According to r²SCAN+D3(BJ)-ATM, Ga substituting for Sn in Ag5InSn (P4/mmm) (1 in 4) (remark: doubtful) has a substitution energy of 0.10 eV.
According to HSE03, La2RhAu3Zn4 (P-4m2) has a density of states within about 0.4 eV of the Fermi level of 0.512 states/eV per atom.
According to DFT-r2SCAN, a 2D sheet of NbTlOBr$_{4}$ (C2) (2-layer slab) has an electron affinity of 5.46 eV.
At the DFT-HSE06 level, a neutral vacant S site (site 2 of 2) in Y$_{4}$SiSeS$_{2}$ (P2/m) (calculated in a cell of 32 atoms) shows a density of states within about 0.4 eV of the Fermi level of 0.296 states/eV per atom.
At the AM05 level, the (001) surface of Au2Cu (I4/mmm) (21.9 Å film) shows a work function of 4.88 eV.
At the DFT-HSE06 level, Ga$_{4}$InAs$_{4}$Sb(1 0 0) surface (Imm2) (film thickness 4.1 Å) shows an electron affinity of 3.65 eV.
According to DFT-r2SCAN, Y$_{5}$LaPSb$_{5}$ (Cm) has an energy of formation of -1.47 eV/atom.
According to DFT-PBEsol, Pb$_{4}$GeTe$_{5}$ (C2/m) has a calculated widest gap near the Fermi level of 0.506 eV and a calculated gap between filled and empty levels of 0.506 eV.
According to HISS, AlPdPtMg(1 1 0) surface (F$\bar{4}$3m) (film thickness 4.4 Å) (remark: doubtful: it includes the strain energy of another functional's geometry) has a surface energy of 1.24 J/m2.
At the DFT-PBEsol level, a (1 1 0) slab of MgSnN$_{2}$ (magnesium tin nitride) (I$\bar{4}$2d) (film thickness 3.4 Å) shows a surface energy of 1.51 J/m2.
According to r²SCAN+D3(BJ), a Mo dopant on a Zn site in chalcopyrite zinc silicon diphosphide (I$\bar{4}$2d) (substituted fraction x = 1/8) has a calculated widest gap near the Fermi level of 0.528 eV and a calculated gap between filled and empty levels of 0.528 eV. In experiments on ZnSiP2 (chalcopyrite, I-42d), the band gap is 2.1 eV (earlier experiments on single crystals).
At the DFT-r2SCAN level, HgAg$_{2}$SiSe$_{2}$Te$_{2}$ (C2) shows a lattice constant a of 13.55 Å, a lattice constant b of 6.107 Å and a lattice constant c of 6.072 Å.
According to DFT-HSE06, a (010)-oriented slab of Zn$_{2}$CuRh$_{3}$ (slab thickness ca. 13 Å, Miller indices {110} in the underlying cubic lattice, Ni substitution at the outermost Cu positions) (remark: doubtful) has a net moment of 0.28 μB/atom.
At the DFT-r2SCAN level, Au$_{3}$Pt$_{12}$V (P4/mmm) shows a density of states within about 0.4 eV of the Fermi level of 1.025 states/eV per atom.
At the DFT (LDA) level, Nb$_{2}$PtS$_{4}$Se$_{2}$ (C2/m) shows a density of states within about 0.4 eV of the Fermi level of 0.183 states/eV per atom.
At the vdW-DF-cx level, Os$_{6}$TiTa$_{2}$Mg$_{3}$ (Cmmm) shows a volume of 15.2 Å³/atom.
According to DFT-PBEsol, a Te dopant on a Cl site (site 1 of 2) in SnPbAg$_{2}$Cl$_{6}$ (R3) (substituted fraction x = 1/24) has a lattice constant a of 7.058 Å, a lattice constant c of 19.10 Å, a mean distance from the doped site to its 4 nearest neighbours of 2.790 Å and a change in volume per atom of 2.724 %.
According to DFT-PBEsol, RhHfSi (Pnma) has a density of states within about 0.4 eV of the Fermi level of 0.608 states/eV per atom.
According to MS-B86bl, an Ir dopant on a Si site in HfSiO$_{4}$ (hafnium(IV) silicate) (I4$_{1}$/amd) (substituted fraction x = 1/8) has a net spin moment of the cell of 0.999 μB and a largest spin moment on one atom of 0.646 μB.
At the BEEF-vdW level, RhIr$_{3}$(1 0 0) surface (I4/mmm) (film thickness 3.8 Å) (remark: doubtful: it includes the strain energy of another functional's geometry) shows a surface energy of 2.76 J/m2.
According to DFT-HSE06, Mo7Ag (C2/m) has a density of states within about 0.4 eV of the Fermi level of 0.502 states/eV per atom.
According to DFT-r2SCAN, O substituting for N (site 4 of 4) in Ti5Ta3N4 (P4mm) (1 in 16) has a density of states within about 0.4 eV of the Fermi level of 0.643 states/eV per atom.
According to HISS, a neutral vacant Mo site in MoSi (P4/nmm) (calculated in a cell of 32 atoms) has a density of states within about 0.4 eV of the Fermi level of 0.297 states/eV per atom.
At the PBEsol+D3(BJ) level, the (100) surface of MgCd4S5 (I-4m2) (8.2 Å film) (remark: doubtful: it includes the strain energy of another functional's geometry) shows a surface energy of 0.66 J/m2.